Compound & Symmetry & System & Functional & Remark & Result & experiment \\
\hline
InGaAlP3 & No. 8 & - & PBE & - & ε(0) 13 & - \\
3C-SiC & - & -3% biaxial strain in the (001) plane & EDIP (force field) & without LO-TO splitting & highest phonon wavenumber at q = 0 (without LO–TO splitting) 1131 cm^-1 & unstrained SiC (3C (zinc blende), F-43m): highest zone-centre phonon 797.5 cm⁻¹ (292 K, FTIR reflectance) \\
wurtzite ZnS & P63mc & - & optB88-vdW & without LO-TO splitting & highest phonon wavenumber at q = 0 (without LO–TO splitting) 331 cm^-1 & ZnS (F-43m): highest zone-centre phonon 277.5 cm⁻¹ (16 K, Raman scattering) \\
SbBN2 & No. 164 & +4.5% uniaxial strain along [0001], other dimensions held & rev-vdW-DF2 & - & calculated lowest direct bandgap 2.183 eV & - \\